DFT results

PBEsol predicts that Sr3ZrTiRuO9 in P3m1, no. 156 has a density of states N(E) averaged over approximately EF ± 0.4 eV of 0.209 states/eV per atom, a DOS spin polarization near EF of -54.69 % and a maximum local spin moment of 1.027 μ_B.

PBEsol gives a CoCu2(110) slab in C2/m, no. 12 (4.7 Å thick film) a work function φ of 4.36 eV.

HSE06@PBE predicts that HfZrO4 in Pmmn has a theoretical VBM–CBM gap of 6.24 eV.

In experiments on bulk Ge2SSe (alloy, Pnma), the smallest direct gap is 1.38 eV (polarised absorption and photoreflectance). HSE06@PBE gives a 2D slab of Ge2SSe in P21/m, no. 11 (N = 4 layers) a theoretical smallest valence-to-conduction band gap at the same k-point of 1.703 eV.